Computed values

formula & symmetry & case & theory & remark & result & experiment \\
\hline
Lu2Pt2O7 & Fd-3m, No. 227 & biaxially strained by -3.6% in the (111) plane & PBEsol & doubtful: two programs disagree under PBEsol & reflectivity at 589 nm 26.27 % & - \\
ZnCu2Al2Se6 & P1 & - & TM & - & density of states within about 0.4 eV of the Fermi energy 0.478 states/eV per atom & - \\
Te (tellurium) & C2/c, No. 15 & - & HSE06+D3(BJ) & - & calculated band-gap energy 1.1 eV & Te (P3121): band gap = 0.33 eV \\
MgVO3 & Cmcm, No. 63 & biaxially strained by +1.6% in the (100) plane & PBEsol & - & maximum spin magnetic moment on a single atom 0.695 Bohr magnetons; strain-induced change in total energy 5.552 meV per atom; mean in-plane stress σ∥ (positive = tensile) 4.039 GPa & - \\
Li4OBr2 & I4/mmm, No. 139 & - & AM05 & - & volume per atom 15 Å3/atom & - \\
Hf2C & P-3m1 & - & MS1 & doubtful: it includes the strain energy of another functional's geometry & enthalpy of formation -0.6 eV per atom & - \\
LiLuPdGe & F-43m & - & HSE06 & - & enthalpy of formation -0.8 eV per atom & - \\
Ba2ScMoO6 & C2/m, No. 12 & in the Ca2ScMoO6 lattice & PBEsol+DMFT & - & largest lasting magnetic moment of any d shell in the paramagnetic regime 0.454 Bohr magnetons; maximum equal-time d-shell moment 1.619 Bohr magnetons; QP mass enhancement 1.427 & - \\
Ag3Cu2NiSn2 & R3m, No. 160 & at a pressure of 16 GPa & PET-OMat-S (machine-learned potential) & - & volume per atom 15 Å3/atom & - \\
orthorhombic KCNS & - & +3% strain applied along the [100] axis & HSE06@PBE & - & calculated band-gap energy 5.2 eV & - \\
Mn3Se4 & P6_3/m, No. 176 & FM ordering & MS0 & doubtful: it includes the strain energy of another functional's geometry & enthalpy of formation -0.6 eV per atom & - \\
Pd4Ag2ZnHg & P4/mmm, No. 123 & - & PET-MAD-S 1.6 (machine-learned potential) & - & volume per atom 16 Å3/atom & - \\